DFT results

HfZrN2 in P4/mmm | PBE (remark: without LO-TO splitting) | top zone-centre optical mode 496 1/cm
Ba2ZrTiO6 in P4/mmm, +2% biaxial strain in the (110) plane | PBE | energy relative to the unstrained structure 10.29 meV/atom | average in-plane stress (σ_xx + σ_yy)/2 (tensile > 0) 5.840 GPa
rhombohedral Ga2NP in R3m, in the Al2NP lattice | LDA | density of states within about 0.2 eV of the Fermi energy 0.077 states/eV per atom
trigonal TaTiMoP3 in P3m1 | PBEsol | c-axis resistivity–mean free path product 21.77 10⁻¹⁶ Ω m²
beta-quartz silicon dioxide | PBE | relative energy E_rel (reference: C2/c structure) 8.50 meV/atom
monoclinic CuGaSiO4 in Cc | PBE | hole eff. mass (directional harmonic avg.) 3.429 m₀
WMoS2Se2 in P3m1, +2% biaxial strain in the (0001) plane | PET-OMat-S+D3(BJ) (machine-learned potential) (remark: without LO-TO splitting) | top zone-centre optical mode 433 1/cm
cupric chloride, isolated sheet, in-plane ε_xx = ε_yy = +2% | PBE | ionization potential (IP) 6.69 eV
GeSe, sheet, +1.5% biaxial strain in its plane | PBEsol+SOC | computed direct gap E_g,dir 0.983 eV
tetragonal Li4SrSe2F2 in P4/mmm | PET-MAD-S 1.6+D3(BJ) (machine-learned potential) | softest optical mode frequency at q = 0 (negative if unstable) -60.77 1/cm
trigonal WTiSe2Te2 in P3m1 | PBE+rVV10L | volume 23.9 Å^3/atom
rhombohedral Ga2LuAlO6 in R3, +1% [0001] uniaxial strain | r²SCAN | hole eff. mass (directional harmonic avg.) 2.152 m₀
chromium orthovanadate-III, -1.5% [001] uniaxial strain | PBE | a-axis length 5.604 Å | b lattice parameter 8.377 Å | c 6.012 Å | theoretical density 3.929 g/cc | average distance from each atom to its closest neighbor 1.764 Å | shortest O nearest-neighbour distance 1.668 Å [expt.: CrVO4 (Cmcm): a = 5.589, b = 8.252, c = 5.993 Å (on the paper's own axes)]
orthorhombic MgCd2HgSe4 in Pmm2, +3% [010] uniaxial strain | GLLB-SC | hole eff. mass (directional harmonic avg.) 0.313 m₀
CaMgCl4 in C2/m, +1% uniaxial strain along [010] | r2SCAN+D4 (remark: doubtful: it includes the strain energy of another functional's geometry) | energy relative to the unstrained structure 0.298 meV/atom
tetragonal ordered In0.625Ga0.375N in P-4 | PET-OMAD-S (machine-learned potential) | compression modulus 147 GPa
cubic ordered Sr0.5Ca0.5F2 in Fd-3m | PET-MAD-S 1.6 (machine-learned potential) | energy per atom referenced to the R-3m atomic arrangement 0.078 meV/atom
C15 CaPt2 in Fd-3m | vdW-DF2 | compression modulus 103 GPa
trigonal RhCo in P3m1 | PBEsol | density of states within about 0.2 eV of the Fermi energy 1.257 states/eV per atom | mean Fermi velocity ⟨v_F⟩ 3.027 10⁵ m/s | DOS spin polarization near E_F -10.09 % | maximum site-projected spin moment 1.640 Bohr magnetons | polarization-averaged intraband plasma energy 5.956 eV | bare in-plane plasma frequency ω_p,ab 6.611 eV
trigonal Ti2Si3C3Sn2 in P3m1 | rev-vdW-DF2 | formation energy 0.32 eV atom⁻¹
tetragonal diplatinum silicide | PW91 | density of states within about 0.2 eV of the Fermi energy 0.253 states/eV per atom | mean Fermi velocity ⟨v_F⟩ 10.48 10⁵ m/s | polarization-averaged intraband plasma energy 7.039 eV | bare in-plane plasma frequency ω_p,ab 5.908 eV | free-carrier plasma energy in the c direction 8.879 eV | product of resistivity and electron mean free path, averaged over directions 11.31 10⁻¹⁶ Ω m²
B20 cobalt monosilicide | PBE | volume 10.9 Å^3/atom
rhombohedral ordered Cd0.5Mg0.5O in R-3m | PBEsol | formation energy -1.87 eV atom⁻¹
orthorhombic Pd2InP in Pmn21 | PBEsol | density of states within about 0.2 eV of the Fermi energy 0.273 states/eV per atom
trigonal Cs2CuScCl6 in P-3m1, in the Cs2CuAlCl6 lattice | PET-OMAD-S (machine-learned potential) | softest optical mode frequency at q = 0 (negative if unstable) -29.50 1/cm
tetragonal zirconium orthosilicate in P-4m2 | GW (G0W0 from PBEsol) | computed direct gap E_g,dir 3.813 eV
L12 LaPb3 | MACE-MPA-0 (machine-learned potential) (remark: without LO-TO splitting) | top zone-centre optical mode 103 1/cm
cubic CdAl2Te4 in Fd-3m | SCAN | computed energy gap 1.07 eV
indium(I) bromide, isolated sheet | HSE06@PBE | computed direct gap E_g,dir 2.942 eV
Sn2SiGeSe8, isolated sheet, in-plane ε_xx = ε_yy = +4.8% | r2SCAN+rVV10 | electron affinity χ 6.04 eV
monoclinic ordered Sn0.125Ge0.125Si0.75 in Pm | PET-MAD-S 1.6 (machine-learned potential) | volume 22.1 Å^3/atom
2H-VSe2 in P63/mmc, on the lattice of TaSe2 | r2SCAN+rVV10 (remark: doubtful) | density of states within about 0.2 eV of the Fermi energy 0.124 states/eV per atom | DOS spin polarization near E_F 81.55 %